When Nb1 Se2 (P63/mmc) is measured, the plasma energy is 2.71 eV (in the basal plane, from the integrated optical conductivity, on a single crystal), the plasma energy is 2.71 eV (in the basal plane, conductivity sum rule to 8) and the plasma energy is 1.21 eV (along c, conductivity sum rule to 8).
Q: What does PBE+D3(BJ) give for Nb1 Se2 (P63/mmc)?
A: The DOS within ~0.2 eV of E_F is 0.859 states/eV per atom, the direction-averaged ω_p is 3.245 eV, the unscreened plasma energy in the basal plane is 3.515 eV, the ω_p ∥ c is 2.623 eV, the orientation-averaged ρλ product is 14.85 10⁻¹⁶ Ω m² and the (ρλ)_ab is 11.99 10⁻¹⁶ Ω m².

Task: estimate the optB88-vdW result for Fe2 Si1 (P63/mmc) (pressure: 3 GPa).
Answer: DOS within ~0.2 eV of E_F 1.053 states/eV per atom, spin polarization ratio near the Fermi energy -37.18 % and largest atomic spin magnetic moment 1.997 μ_B

Q: What does DFT-PBE give for rutile VO2 ((100) biaxial strain, ε = +1.6%)?
A: The DOS within ~0.2 eV of E_F is 0.553 states/eV per atom, the spin polarization ratio near the Fermi energy is 99.13 %, the largest atomic spin magnetic moment is 0.852 μ_B, the strain energy per atom is 5.043 meV per atom and the mean in-plane normal stress in the tension-positive convention is 5.002 GPa.

Task: estimate the LAK result for C2 Nb1 Si1 (P3m1).
Answer: DOS within ~0.2 eV of E_F 0.192 states/eV per atom

Q: What does rVV10 give for B2 Co1 Ni2 Pt1 (Fmm2) (using the FeCoNi2B2 cell parameters)?
A: The DOS within ~0.2 eV of E_F is 0.600 states/eV per atom, the spin polarization ratio near the Fermi energy is -1.84 % and the largest atomic spin magnetic moment is 0.716 μ_B.

Q: What does DFT-PBEsol give for Ge1 Ni2 Si1 (Pmn21) ((001) in-plane biaxial strain of +2%, no out-of-plane cell relaxation)?
A: The DOS within ~0.2 eV of E_F is 0.288 states/eV per atom and the mean in-plane normal stress in the tension-positive convention is 7.144 GPa.

Task: estimate the DFT (LDA) result for Al2 Au1 Pd1 (Fm-3m) (using the Li2PdAu cell parameters).
Answer: DOS within ~0.2 eV of E_F 0.191 states/eV per atom, modulus of rigidity (Hill average) 68.52 GPa, E_VRH 190.9 GPa, elastic constant C11 333.5 GPa, elastic constant C12 278.5 GPa and elastic constant C44 124.1 GPa

Task: estimate the DFT (r2SCAN) result for Ge1 Ni4 Si3 (Pm).
Answer: DOS within ~0.2 eV of E_F 0.254 states/eV per atom

Q: What does DFT (LDA) give for rocksalt HfN (Fm-3m)?
A: The DOS within ~0.2 eV of E_F is 0.303 states/eV per atom and the mean carrier speed at the Fermi energy is 10.98 10⁵ m/s.

Q: What does DFT-PBEsol give for Pd1 Ti1 Zn2 (P4/mmm) (using the TiNiZn2 cell parameters)?
A: The DOS within ~0.2 eV of E_F is 0.743 states/eV per atom and the mean carrier speed at the Fermi energy is 3.740 10⁵ m/s.

Task: estimate the DFT (LDA) result for cubic perovskite SrNbO3 (remark: doubtful).
Answer: DOS within ~0.2 eV of E_F 0.247 states/eV per atom

Q: What does AM05 give for a sheet of HfSnZr2Te8 (remark: doubtful)?
A: The DOS within ~0.2 eV of E_F is 0.284 states/eV per atom.

Q: What does PBE+D2 give for Mo1 Nb1 S4 (P-6m2) (-1.5% strain applied along the [11-20] axis)?
A: The DOS within ~0.2 eV of E_F is 0.423 states/eV per atom.

Task: estimate the DFT (r2SCAN) result for Al.
Answer: DOS within ~0.2 eV of E_F 0.361 states/eV per atom

Task: estimate the DFT-PBEsol result for C3 Hf1 Ta2 (Immm) ((001) biaxial strain, ε = +1.5%).
Answer: DOS within ~0.2 eV of E_F 0.271 states/eV per atom, strain energy per atom 10.41 meV per atom and mean in-plane normal stress in the tension-positive convention 9.559 GPa

Task: estimate the DFT (r2SCAN) result for Co1 In2 Ni1 (P4/mmm) ((100) biaxial strain, ε = +2%).
Answer: DOS within ~0.2 eV of E_F 0.434 states/eV per atom, mean carrier speed at the Fermi energy 6.062 10⁵ m/s, spin polarization ratio near the Fermi energy -21.10 % and largest atomic spin magnetic moment 1.296 μ_B

In experiments on Ni (fcc, Fm-3m) at ambient pressure, the ordered moment is 0.6 μB (for Ni, 0 K, neutron diffraction).
Task: estimate the DFT (LDA) result for hcp Ni (P63/mmc) (pressure: 4.5 GPa).
Answer: DOS within ~0.2 eV of E_F 1.882 states/eV per atom, spin polarization ratio near the Fermi energy -82.21 % and largest atomic spin magnetic moment 0.611 μ_B

Q: What does LAK give for C2 N3 Nb3 Ta2 (Amm2) ((001) biaxial strain, ε = +1%)?
A: The DOS within ~0.2 eV of E_F is 0.496 states/eV per atom.

Task: estimate the DFT (r2SCAN) result for Fe1 Ni3 Pd3 Pt1 (P-4m2).
Answer: DOS within ~0.2 eV of E_F 0.777 states/eV per atom, spin polarization ratio near the Fermi energy -58.92 % and largest atomic spin magnetic moment 3.297 μ_B

Task: estimate the DFT (LDA) result for monoclinic CoGe.
Answer: DOS within ~0.2 eV of E_F 0.528 states/eV per atom

Q: What does DFT-PBEsol give for Pt2Pd2GeSi3 (Pm) (+2% biaxial strain in the (001) plane, other dimensions held)?
A: The DOS within ~0.2 eV of E_F is 0.247 states/eV per atom, the strain energy per atom is 13.20 meV per atom and the mean in-plane normal stress in the tension-positive convention is 6.790 GPa.

Task: estimate the DFT-PBE result for α-MoSi2 ((110) biaxial strain, ε = -2%).
Answer: DOS within ~0.2 eV of E_F 0.080 states/eV per atom, strain energy per atom 19.41 meV per atom and mean in-plane normal stress in the tension-positive convention -11.89 GPa

In the lab, unstrained Fe0.5Ni0.5 (alloy, Fm-3m) shows an ordered moment of 2.54 μB (single crystal, for Fe, 300 K, disordered, neutron scattering).
Q: What does DFT-PBEsol give for L10 NiFe (P4/mmm) (+2% biaxial strain in the (001) plane)?
A: The DOS within ~0.2 eV of E_F is 0.653 states/eV per atom, the mean carrier speed at the Fermi energy is 4.330 10⁵ m/s, the spin polarization ratio near the Fermi energy is -48.19 %, the largest atomic spin magnetic moment is 2.600 μ_B and the mean in-plane normal stress in the tension-positive convention is 5.674 GPa.

Task: estimate the DFT (LDA) result for NiSi2 (Fm-3m) (-1.5% biaxial strain in the (001) plane).
Answer: DOS within ~0.2 eV of E_F 0.287 states/eV per atom, mean carrier speed at the Fermi energy 6.492 10⁵ m/s, strain energy per atom 2.602 meV per atom and mean in-plane normal stress in the tension-positive convention -2.594 GPa

Task: estimate the PBE+D3(BJ) result for TiTaSnS6 (P3m1) (at 4 GPa).
Answer: DOS within ~0.2 eV of E_F 0.260 states/eV per atom

Task: estimate the LAK result for NiAl (R-3m) (+1.6% uniaxial strain along [1-100]).
Answer: DOS within ~0.2 eV of E_F 0.377 states/eV per atom and mean carrier speed at the Fermi energy 6.607 10⁵ m/s

Q: What does DFT (LDA) give for ZrSe (P63/mmc)?
A: The DOS within ~0.2 eV of E_F is 0.360 states/eV per atom and the mean carrier speed at the Fermi energy is 4.319 10⁵ m/s.

Task: estimate the optB88-vdW result for bcc Cs.
Answer: DOS within ~0.2 eV of E_F 0.969 states/eV per atom and mean carrier speed at the Fermi energy 6.347 10⁵ m/s

Task: estimate the DFT-PBEsol result for Ca1 Cd1 O2 (P4/mmm).
Answer: DOS within ~0.2 eV of E_F 0.098 states/eV per atom

Task: estimate the DFT (LDA) result for Hf3 N4 Zr1 (Imm2).
Answer: DOS within ~0.2 eV of E_F 0.237 states/eV per atom

Task: estimate the DFT (r2SCAN) result for WNb2 (P-3m1) (+1% biaxial strain in the (0001) plane).
Answer: DOS within ~0.2 eV of E_F 0.883 states/eV per atom, strain energy per atom 1.444 meV per atom and mean in-plane normal stress in the tension-positive convention 1.555 GPa

Q: What does DFT-PBE give for Br1 Cl5 K2 Os1 (I4mm)?
A: The DOS within ~0.2 eV of E_F is 0.617 states/eV per atom, the spin polarization ratio near the Fermi energy is -99.96 % and the largest atomic spin magnetic moment is 1.347 μ_B.